DFT results

r2SCAN+rVV10 run on CuPdCl4 (Pbam, no. 55) finished: maximum on-site magnetic moment = 0.56 μ_B, saturation magnetisation μ_0M_s = 0.00 T, energy of the lowest non-ferromagnetic order relative to the ferromagnetic state = -8 meV per magnetic atom
r²SCAN run on BaIr2O6 (P-31m, no. 162) finished: maximum on-site magnetic moment = 0.40 μ_B, saturation magnetisation μ_0M_s = 0.00 T, energy of the lowest non-ferromagnetic order relative to the ferromagnetic state = -13 meV per magnetic atom
r²SCAN run on Ti3InN (Pm-3m, no. 221) finished: maximum on-site magnetic moment = 0.38 μ_B, saturation magnetisation μ_0M_s = 0.00 T, magnitude of the spin polarisation of the Fermi-level density of states = 0.00 %, energy of the lowest non-ferromagnetic order relative to the ferromagnetic state = -8 meV per magnetic atom
r²SCAN run on CrMoN4 (P-6m2, no. 187) finished: maximum on-site magnetic moment = 0.66 μ_B, saturation magnetisation μ_0M_s = 0.00 T, energy of the lowest non-ferromagnetic order relative to the ferromagnetic state = -4 meV per magnetic atom
r2SCAN+U run on Ba4SrFeW2O12 (C2/m) finished: maximum on-site magnetic moment = 3.44 μ_B, saturation magnetisation μ_0M_s = 0.00 T, energy of the lowest non-ferromagnetic order relative to the ferromagnetic state = -1 meV per magnetic atom
r2SCAN+U run on CaLaTiMoO6 (P21, no. 4) finished: maximum on-site magnetic moment = 1.64 μ_B, saturation magnetisation μ_0M_s = 0.00 T, energy of the lowest non-ferromagnetic order relative to the ferromagnetic state = -14 meV per magnetic atom
r2SCAN+rVV10 run on CsGd2CuS4 (Cmcm, no. 63) finished: maximum on-site magnetic moment = 6.95 μ_B, saturation magnetisation μ_0M_s = 0.00 T, energy of the lowest non-ferromagnetic order relative to the ferromagnetic state = -4 meV per magnetic atom
r²SCAN run on Mn3Ni2Zn (C2/m) finished: maximum on-site magnetic moment = 3.58 μ_B, saturation magnetisation μ_0M_s = 0.00 T, magnitude of the spin polarisation of the Fermi-level density of states = 0.00 %, energy of the lowest non-ferromagnetic order relative to the ferromagnetic state = -60 meV per magnetic atom
r²SCAN run on CoNi4 (I4/m, no. 87) finished: maximum on-site magnetic moment = 2.02 μ_B, saturation magnetisation μ_0M_s = 1.06 T, magnitude of the spin polarisation of the Fermi-level density of states = 76 %, energy of the lowest non-ferromagnetic order relative to the ferromagnetic state = 82 meV per magnetic atom; vs experiment: Ni0.8Co0.2 (alloy, fcc, Fm-3m): saturation magnetisation 0.91 T
r2SCAN+U run on PbCu6O8 (Fm-3m) finished: maximum on-site magnetic moment = 0.62 μ_B, saturation magnetisation μ_0M_s = 0.00 T, energy of the lowest non-ferromagnetic order relative to the ferromagnetic state = -51.6 meV per magnetic atom
r²SCAN run on Sc2HfTi6 (P6/mmm, no. 191) finished: maximum on-site magnetic moment = 0.57 μ_B, saturation magnetisation μ_0M_s = 0.00 T, magnitude of the spin polarisation of the Fermi-level density of states = 0.00 %, energy of the lowest non-ferromagnetic order relative to the ferromagnetic state = -23 meV per magnetic atom
r2SCAN+U run on Li2CrVO4 (P2/m, no. 10) (remark: the magnetic order is undecided) finished: maximum on-site magnetic moment = 2.41 μ_B, saturation magnetisation μ_0M_s = 0.16 T, energy of the lowest non-ferromagnetic order relative to the ferromagnetic state = -53 meV per magnetic atom
r²SCAN run on MnCoGe (Ima2, no. 46) finished: maximum on-site magnetic moment = 3.49 μ_B, saturation magnetisation μ_0M_s = 1.31 T, magnitude of the spin polarisation of the Fermi-level density of states = 4 %, energy of the lowest non-ferromagnetic order relative to the ferromagnetic state = 111 meV per magnetic atom; vs experiment: MnCoGe (Pnma): saturation moment per atom 1.387 μB (polycrystal, 5 K, SQUID magnetometry); MnCoGe (hexagonal Ni2In-type, P63/mmc): ordered moment 2.4 μB (for Mn, NMR)
r2SCAN+U run on NaFePtO4 (P2/m, no. 10) finished: maximum on-site magnetic moment = 4.03 μ_B, saturation magnetisation μ_0M_s = 0.00 T, energy of the lowest non-ferromagnetic order relative to the ferromagnetic state = -3 meV per magnetic atom
HSEsol run on Li2Ti3Pd2AuIn3 (I4mm, no. 107) (remark: the magnetic order is undecided) finished: maximum on-site magnetic moment = 0.99 μ_B, saturation magnetisation μ_0M_s = 0.02 T, energy of the lowest non-ferromagnetic order relative to the ferromagnetic state = -6 meV per magnetic atom
r²SCAN run on Ba2V2O5 (P4/mmm, no. 123) finished: maximum on-site magnetic moment = 1.27 μ_B, saturation magnetisation μ_0M_s = 0.00 T, magnitude of the spin polarisation of the Fermi-level density of states = 0.00 %, energy of the lowest non-ferromagnetic order relative to the ferromagnetic state = -39 meV per magnetic atom
r²SCAN run on Ho6IrO12 (R-3, no. 148) (remark: 4f moments left out; the magnetic order is undecided) finished: maximum on-site magnetic moment = 1.23 μ_B, saturation magnetisation μ_0M_s = 0.14 T, energy of the lowest non-ferromagnetic order relative to the ferromagnetic state = -3 meV per magnetic atom
r2SCAN+U run on Ni13VO16 (P4/mmm, no. 123) (remark: the magnetic order is undecided) finished: maximum on-site magnetic moment = 1.67 μ_B, saturation magnetisation μ_0M_s = 0.04 T
r²SCAN run on Tb4YN3 (P63/mmc, no. 194) (remark: 4f moments left out) finished: maximum on-site magnetic moment = 0.33 μ_B, saturation magnetisation μ_0M_s = 0.00 T, magnitude of the spin polarisation of the Fermi-level density of states = 0.00 %, energy of the lowest non-ferromagnetic order relative to the ferromagnetic state = -9 meV per magnetic atom
r2SCAN+U run on Li6CuV2O6F3 (P-1, no. 2) (remark: the magnetic order is undecided) finished: maximum on-site magnetic moment = 1.13 μ_B, saturation magnetisation μ_0M_s = 0.15 T
r²SCAN run on Zn2Mn2GeO8 (C2/m, no. 12) finished: maximum on-site magnetic moment = 2.48 μ_B, saturation magnetisation μ_0M_s = 0.00 T, energy of the lowest non-ferromagnetic order relative to the ferromagnetic state = -9 meV per magnetic atom
r²SCAN run on KV6S8 (P-3) finished: maximum on-site magnetic moment = 1.85 μ_B, saturation magnetisation μ_0M_s = 0.00 T, energy of the lowest non-ferromagnetic order relative to the ferromagnetic state = -158.9 meV per magnetic atom
r2SCAN+U run on Mg2Cr3VO8 (R-3m, no. 166) finished: maximum on-site magnetic moment = 2.43 μ_B, saturation magnetisation μ_0M_s = 0.08 T, energy of the lowest non-ferromagnetic order relative to the ferromagnetic state = -28 meV per magnetic atom
r²SCAN run on EuTa2O6 (Pnma, no. 62) finished: maximum on-site magnetic moment = 6.62 μ_B, saturation magnetisation μ_0M_s = 0.00 T, energy of the lowest non-ferromagnetic order relative to the ferromagnetic state = -7 meV per magnetic atom